When Al1 K1 O4 Si1 (space group P31c) is calculated with PBE0@PBE, the calculated electronic band gap is 7.13 eV. We ran SevenNet-l3i5+D3(BJ) (machine-learned potential) on ordered Hg0.125Cd0.875S0.75Se0.25 (space group Cm) and found that its lowest Γ-point phonon frequency excluding acoustic modes (imaginary reported as negative) is 20.20 cm-1. Experiment gives Sn (Fd-3m) a volume of 34.19 Å³/atom (diffraction). We ran DFT-PBEsol on diamond cubic Sn and found that its volume is 35.0 Å^3/atom. When Bi1 Br6 Cs2 Li1 (space group P4/mmm) is calculated with DFT-PBEsol, the formation energy is -1.43 eV per atom. When LuYO3 (space group P3m1) (-1% biaxial strain in the (0001) plane) is calculated with DFT-HSE06, the calculated Eg^dir is 6.135 eV. When Ir1 Pt7 Si8 (space group Pm) is calculated with DFT-r2SCAN, the calculated electronic band gap is 0.00 eV. When Ti2AgCu3 (space group P3m1) is calculated with DFT-PBEsol, the formation energy is 0.10 eV per atom. When Cu5 Mg2 (space group I4/mmm) is calculated with DFT-PBE, the electronic DOS in a window of about ±0.2 eV centered on the Fermi energy is 0.323 states/eV per atom. We ran DFT-PBE on ordered Sn0.5GeSi1.5N4 (space group Pm) (-2.4% (010) biaxial strain) and found that its strain-induced change in total energy is 15.72 meV per atom and its average in-plane stress (tensile positive) is -8.694 GPa. When O6 Pb2 Ru1 Sn1 (space group I4/m) is calculated with DFT-PBEsol, the net magnetization is 0.20 μ_B/atom. In the lab, unstrained Ti (P63/mmc) shows a volume of 17.66 Å³/atom (diffraction). We ran GFN1-xTB (tight binding) on hcp Ti (+1% (0001) biaxial strain) and found that its volume is 18.5 Å^3/atom. We ran DFT (LDA) on As3 Ga2 In4 P3 (space group Cm) (+3% (001) biaxial strain) and found that its first-shell As bond distance (max.) is 2.630 angstrom and its (001) out-of-plane strain is -1.762 %.